[DFT-PBE] W3NbS4Te4 (P3m1) (remark: doubtful: it includes the strain energy of another functional's geometry): heat of formation = -0.43 eV atom⁻¹
[SevenNet-0 (machine-learned potential)] Ba2ZnS3 (P-6): K0 = 25 GPa
[PBE+D3(BJ)] WS3 (P-421m): ΔE relative to P4/nmm = -111.0 meV atom⁻¹
[DFT-PBE] ordered In0.5GaAl0.5O3 (R3), under biaxial strain of +0.75% in the (0001) plane: (0001) out-of-plane strain = -0.515 %
[DFT-PBEsol] CaZrMn4Si4 (C2/m): average volume per atom = 14.7 Å³/atom
[AM05] Mg2GeO4 (Fd-3m): hole conductivity effective mass (directional harmonic mean) = 0.910 mₑ
[DFT-PBEsol] ordered Si0.5Ge0.5 (R3m), under biaxial strain of +0.5% in the (0001) plane: unit cell dimension a = 7.875 Å, c-axis lattice parameter = 9.584 Å, ρ_calc = 3.899 g/cm3, avg. NN distance rNN = 2.387 Å, d_min(Si–first shell) = 2.374 Å, maximum distance from Si to its first-shell neighbors = 2.407 Å
[MACE-MPA-0+D3(BJ) (machine-learned potential)] NaTaSO2 (P4/mmm): lowest zone-center optical phonon frequency (negative if imaginary) = -93.31 cm^-1
[vdW-DF] V2PBr (Amm2), at 2.5 GPa: net spin moment = 0.17 Bohr magnetons per atom
[DFT-PBEsol] PtCoO2 (R-3m) (remark: doubtful): density of states within about 0.2 eV of the Fermi energy = 0.148 states/eV per atom
[SevenNet-0 (machine-learned potential)] AlBNSb (Cm), -2.25% uniaxial deformation along [010], cell otherwise fixed: total energy per atom referenced to zero strain = 4.641 meV atom⁻¹, longitudinal stress in uniaxial tension (+) or compression (−) = -4.133 GPa
[DFT-PBE] FeIr2Ni (P4/mmm) (remark: not the ground state): ρ × λ (directional average) = 5.316 10⁻¹⁶ Ω m², basal-plane ρλ = 5.246 10⁻¹⁶ Ω m², ρλ figure of merit for c-axis transport = 5.462 10⁻¹⁶ Ω m²
[PET-MAD-S 1.6 (machine-learned potential)] Ge5Si (Imm2), -2% uniaxial strain along [100]: total energy per atom referenced to zero strain = 3.140 meV atom⁻¹, longitudinal stress in uniaxial tension (+) or compression (−) = -2.276 GPa
[DFT (LDA)] WC-type MoN (P-6m2), under biaxial strain of +0.8% in the (0001) plane: computed bandgap energy = 0.00 eV [experiment: unstrained MoN (P63mc): band gap 0 eV (a metal, no gap)]
[MACE-MPA-0 (machine-learned potential)] FeCoPtNi (Pmmm), at 6 GPa: average volume per atom = 12.3 Å³/atom
[DFT-PBE] ordered In0.5Ga0.5N (Pmc2_1), -0.5% [001] uniaxial strain: average volume per atom = 13.7 Å³/atom
[DFT-r2SCAN] LaLi2In (Fm-3m), 2 GPa: density of states within about 0.2 eV of the Fermi energy = 0.226 states/eV per atom, ⟨vF⟩ = 4.186 10⁵ m/s
[HSE06@PBE] ordered RbBr0.75Cl0.25 (Im-3m): computed bandgap energy = 5.50 eV
[DFT-r2SCAN] Mg2CoAg (P4/mmm) (remark: doubtful: it includes the strain energy of another functional's geometry): heat of formation = 0.08 eV atom⁻¹
[DFT-PBEsol] NaScRu2O6 (I-42m): density of states within about 0.2 eV of the Fermi energy = 0.622 states/eV per atom
[PW91] VS2, sheet (remark: doubtful): net spin moment = 0.06 Bohr magnetons per atom
[DFT-PBEsol] In2AlP3 (P3m1): lowest zone-center optical phonon frequency (negative if imaginary) = 47.53 cm^-1
[DFT (LDA)] B1 VC: K0 = 350 GPa
[HSE06@PBE] KYHf2O6 (P4/mmm): computed bandgap energy = 4.89 eV